DFT results

crystal & space group & system & method & remark & result & expt. \\
\hline
NbCoPtSi$_2$ & I$\bar{4}$m2 & - & TM & - & electronic DOS in a window of about ±0.2 eV centered on the Fermi energy 0.735 states/eV per atom & - \\
FeCuC$_5$N$_6$O & I4mm & +1.2% biaxial strain in the (001) plane & PBEsol+U & - & total magnetic moment per atom 0.1 μB/atom & - \\
Pt$_4$Pd$_4$ZnAg & C2/m & - & r²SCAN+SOC & - & calculated band gap 0.0 eV & - \\
YScTa & I4mm & - & r2SCAN & - & ab-plane ρ × λ 13.99 10⁻¹⁶ Ω m²; ρλ along the c-axis 23.08 10⁻¹⁶ Ω m² & - \\
Sr$_2$Cd$_4$AlInSi$_2$ & C2 & - & r2SCAN & - & electronic DOS in a window of about ±0.2 eV centered on the Fermi energy 0.214 states/eV per atom & - \\
TiNbAl2 & Fm-3m & on the lattice of TiNbRu2 & optB88-vdW & - & calculated band gap 0.0 eV & - \\
Mn$_2$FeIn & P4/mmm & - & r2SCAN & doubtful: it relaxed to a cell whose proportions differ from the given one's by over 8% & C$_{12}$ 57.15 GPa; C$_{13}$ 62.00 GPa; C$_{33}$ 110.6 GPa; C$_{44}$ 80.24 GPa; maximum atom-resolved spin moment 3.862 Bohr magnetons; Poisson's ratio (Voigt–Reuss–Hill average) 0.227 & - \\
TaNbZn$_2$ & P4/mmm & - & HSE12s & - & calculated band gap 0.0 eV & - \\
half-Heusler TaFeSb & - & +2.4% biaxial strain in the (111) plane & PET-OMat-S (machine-learned potential) & - & orientation-averaged phonon thermal conductivity at 300 K 19.18 W m-1 K-1; basal-plane (⊥ c) lattice thermal conductivity at T = 300 K 18.88 W m-1 K-1; κ$_{ph}$ ∥ c at 300 K 19.78 W m-1 K-1; average κ$_L$ at 300 K (isotopically pure) 19.31 W m-1 K-1 & unstrained TaFeSb (F-43m): thermal conductivity 8.8 W/(m K) (polycrystal, 295 K, laser flash) \\
CsRb$_2$KI$_4$ & Cmmm & - & PBEsol & - & longitudinal acoustic velocity (polycrystalline average) 2.226 km/s; shear sound speed (polycrystalline) 1.199 km/s; θ$_D$ from the mean sound velocity 109.1 K & - \\
Hg$_2$TeSe & P$\bar{4}$m2 & - & optB88-vdW & - & HgTe–HgSe mixing energy (F$\bar{4}$3m endmembers as reference) 8.845 meV atom⁻¹ & - \\
Cd$_2$Sn$_2$SeTe$_3$ & R3m & - & MACE-MPA-0 (machine-learned potential) & - & B$_0$ 38 GPa & - \\
LaPtSn & P$\bar{6}$m2 & -1.2% biaxial strain in the (11-20) plane & HSE06 & - & frequency of the lowest Γ-point optical mode (negative values denote imaginary frequencies) 82.77 cm^-1 & - \\
Ti$_3$TaGe$_2$ & P$\bar{3}$m1 & - & HSE06 & - & cell volume per atom 16 Å³/atom & - \\
HfRuRhGa & F$\bar{4}$3m & +4.5% biaxial strain in the (001) plane, other dimensions held & r2SCAN & - & average nearest-neighbour interatomic distance 2.781 Å; shortest Rh nearest-neighbour distance 2.781 Å; longest Rh–neighbour distance in the first coordination sphere 2.781 Å & - \\
Hg$_3$ZnTe$_4$ & Amm2 & at 2 GPa & SOGGA11 & - & cell volume per atom 34 Å³/atom & - \\
Ca$_2$ZnO$_3$ & Immm & - & GW (G0W0 from r²SCAN) & - & calculated band gap 4.6 eV & - \\
HfTi$_4$NbN$_6$ & P4/mmm & - & optB88-vdW & doubtful: it includes the strain energy of another functional's geometry & formation energy from the elements -1.9 eV per atom & - \\
Li$_2$ZnSnS$_3$Se & P1 & - & PET-MAD-S 1.6 (machine-learned potential) & - & formation energy from the elements -1.1 eV per atom & - \\
rocksalt NaF & Fm$\bar{3}$m & -1.5% biaxial strain in the (111) plane & r2SCAN & - & cell parameter a 4.552 Å; mass density 2.957 g/cc; average nearest-neighbour interatomic distance 2.276 Å; shortest F nearest-neighbour distance 2.276 Å; longest F–neighbour distance in the first coordination sphere 2.276 Å; out-of-plane strain ε$_⊥$ for the (111) orientation 1.044 % & unstrained NaF (cubic, Fm-3m): a = 4.62 Å, density 2.79 g/cm³ (single crystal, 298 K) \\
Cu$_2$CdGeS$_3$Se & Cm & - & PBEsol & without LO-TO splitting & highest optical phonon frequency at Γ 359 cm^-1 & - \\
Sc$_3$AlN$_4$ & Cmmm & - & HSE06 & - & calculated band gap 1.3 eV & - \\
BeZn$_4$S$_3$Te$_2$ & R3m & -2% biaxial strain in the (10-10) plane & r2SCAN & - & calculated minimum direct band gap 0.907 eV & - \\
Cu$_2$CdSnSe$_3$Te & Cm & -0.5% biaxial strain in the (010) plane & PET-OMAD-S+D3(BJ) (machine-learned potential) & - & frequency of the lowest Γ-point optical mode (negative values denote imaginary frequencies) 37.73 cm^-1 & - \\